Simulation summary

cubic perovskite CsHgF$_3$ [Pm-3m, #221] was studied in optB88-vdW, where its average volume per atom equals 20.0 Å³ per atom. Experiment gives it a volume of 19.09 Å³/atom (diffraction).
Within DFT-PBEsol, L10 PtZn [P4/mmm, #123] is found to have an average volume per atom of 14.0 Å³ per atom. When it is measured, the volume is 14.40 Å³/atom (diffraction).
Within PET-OMat-S (machine-learned potential), rutile magnesium fluoride (at a pressure of 2 GPa) is found to have an average volume per atom of 11.1 Å³ per atom. When MgF2 (P42/mnm) at ambient pressure is measured, the volume is 10.88 Å³/atom (diffraction).
CaGa [Cmcm] was studied in PET-OMAD-S (machine-learned potential), where its average volume per atom equals 25.0 Å³ per atom.
Within PBE+D3(BJ), cassiterite (tin dioxide) (under biaxial strain of +1.5% in the (001) plane) is found to have an average volume per atom of 12.6 Å³ per atom. As measured, unstrained SnO2 (P42/mnm) has a volume of 11.91 Å³/atom (diffraction).
Within DFT (r2SCAN), Pt2Ga3 [P-3m1] is found to have an average volume per atom of 16.4 Å³ per atom. In the lab, it shows a volume of 15.95 Å³/atom (diffraction).
Within PET-OMAD-S (machine-learned potential), alpha-cristobalite SiO2 [P41212] is found to have an average volume per atom of 14.9 Å³ per atom. In experiments on SiO2 (P41212), the volume is 14.27 Å³/atom (296 K, diffraction).
Within BLYP, Cr3Si-type V$_3$Pt is found to have an average volume per atom of 14.5 Å³ per atom. Measurements on it find a volume of 13.95 Å³/atom (diffraction).
Within PET-OMAD-S (machine-learned potential), GaAlP$_2$ [P-4m2, #115] is found to have an average volume per atom of 20.3 Å³ per atom.
TiPdSi [F-43m] was studied in PET-OMAD-S (machine-learned potential), where its average volume per atom equals 16.4 Å³ per atom.
Mg$_2$ZnO$_3$ [I4/mmm, #139] (under biaxial strain of +1.5% in the (001) plane) was studied in PBE+D3(BJ), where its average volume per atom equals 9.7 Å³ per atom.
B2 AuZn (at a pressure of 20 GPa) was studied in DFT-PBEsol, where its average volume per atom equals 13.8 Å³ per atom. Experiment gives AuZn (Pm-3m) at ambient pressure a volume of 16.23 Å³/atom (diffraction).